DFT-r2SCAN gives LaCu2O4 in I41/a a magnetic moment of 0.14 μB per atom. PET-OMat-S (machine-learned potential) predicts that SrPtSn2Ge in I4mm, No. 107 (remark: without LO-TO splitting) has a top zone-centre optical mode of 199 cm-1. DFT-HSE06 predicts that Cu5Au5Sn2 in P2, No. 3 (at 10 GPa) has a calculated band gap of 0.00 eV. DFT-PBEsol gives gamma-lead tetragermanate a mean atomic volume of 12.8 Å³ per atom. Measurements on it find a volume of 12.59 Å³/atom (diffraction). DFT-HSE06 gives Ti4TaC5 in I4/m, No. 87 a C33 of 601.2 GPa, a C44 of 219.9 GPa, a Poisson's ratio νH in the Hill approximation of 0.196, a polycrystalline longitudinal sound velocity of 9.162 km/s, a polycrystalline transverse sound velocity of 5.634 km/s and a ΘD (elastic) of 853.6 K. DFT-r2SCAN gives Heusler MnRh2Si a formation energy of -0.75 eV per atom. EAM (force field) gives Pt2AgCu2 in I4mm, No. 107 a bulk modulus of 155 GPa. DFT-PBEsol predicts that Fe9Al2Pt in P-3m1 (on the lattice of Fe9Al2In) has a C13 of 81.18 GPa, a C33 of 303.1 GPa, a C44 of 47.51 GPa, a maximum site-projected spin moment of 2.380 μB, a Poisson's ratio νH in the Hill approximation of 0.351 and a polycrystalline longitudinal sound velocity of 5.188 km/s. DFT-r2SCAN gives beta-O in R-3m a maximum site-projected spin moment of 0.598 μB. DFT-HSE06 gives La3Al4Ge2 in C2/m, No. 12 a formation energy of -0.75 eV per atom. DFT-HSE06 predicts that TaRu2CrN4 in R3m, No. 160 has a calculated band gap of 0.00 eV. DFT-HSE06 gives CaBi3Fe3TiO12 in R3, No. 146 (on the lattice of SrBi3Fe3TiO12) a mean nearest-neighbour (NN) spacing of 1.997 Å and an average Ca-site bond length (12 nearest neighbors) of 2.848 Å. MACE-MPA-0 (machine-learned potential) gives Cs2IrBr5 in P4/mmm, No. 123 a formation energy of -1.16 eV per atom. GFN1-xTB (tight binding) predicts that NiIr7 in I4/mmm, No. 139 has a lowest zone-centre optic mode frequency (negative when imaginary) of 55.66 cm-1. DFT-HSE06 gives LaYO3 in P-6m2 (-1.6% biaxial strain in the (0001) plane) a mean atomic volume of 19.9 Å³ per atom. DFT-r2SCAN predicts that Sn2AsTeSe3 in C2, No. 5 has a calculated band gap of 0.00 eV. rVV10 gives carbon (C) in R-3m, No. 166 (-1% uniaxial strain along [0001]) a mean atomic volume of 9.0 Å³ per atom. Experimentally, unstrained C (Fd-3m) has a volume of 5.67 Å³/atom (diffraction). DFT-PBEsol gives NbCu7 in Fm-3m, No. 225 a formation energy of 0.23 eV per atom. DFT-PBEsol gives BaCaMg4Sb4 in Cmme (remark: doubtful: the gap is so narrow that the bands may be crossed or inverted) a calculated minimum direct band gap of 0.213 eV. OFR2 predicts that FeAg8 in I4/mmm, No. 139 has a DOS near EF (about ±0.2 eV) of 0.501 states/eV per atom, a spin polarization around the Fermi energy of -50.63 % and a maximum site-projected spin moment of 2.964 μB. rVV10 predicts that ZrMo2Se4Te2 in Cm, No. 8 (+3% biaxial strain in the (010) plane, other dimensions held) has a DOS near EF (about ±0.2 eV) of 0.524 states/eV per atom, an energy difference ΔE with respect to the unstrained lattice of 11.96 meV/atom and a mean biaxial stress (tension positive) of 2.399 GPa. DFT-r2SCAN predicts that WNi7 in P-6m2, No. 187 has a calculated band gap of 0.00 eV. DFT-r2SCAN predicts that Na2ScTiO4 in P2/m, No. 10 has a mean atomic volume of 11.2 Å³ per atom. DFT-r2SCAN gives TiTa2Al2 in P4/mbm, No. 127 a mass density of 9.189 g/cm³, a mean nearest-neighbour (NN) spacing of 2.596 Å, a lattice parameter a of 6.969 Å, a unit-cell parameter c of 3.451 Å and an average Ta-site bond length (6 nearest neighbors) of 2.692 Å.